First-principles data

Compound & Space group & Functional & Formation energy [eV per atom] & experiment \\
\hline
Cu2SnSeS2 & Cc & r²SCAN+rVV10 & -0.40 & - \\
SmCuPb & P63mc & r2SCAN & -0.53 & - \\
hexagonal Ta$_{2}$N & P$\bar{3}$1m, No. 162 & r²SCAN+rVV10 & -1.09 & formation enthalpy = -270.7 kJ/mol, or -0.9352 eV/atom (298.15 K, combustion bomb calorimetry) \\
In$_{5}$ZnRh$_{6}$ & Cmmm, No. 65 & r2SCAN & -0.52 & - \\
BiAgBa & P6$_{3}$/mmc, No. 194 & r²SCAN+rVV10 & -0.79 & - \\
SnPtSc$_{2}$ & Fm$\bar{3}$m, No. 225 & r²SCAN+rVV10 & -0.89 & - \\
Lu2Hf2O7 & C2/m & r2SCAN & -3.72 & - \\
Mn5GeB2 & I4/mcm & r2SCAN & -0.26 & - \\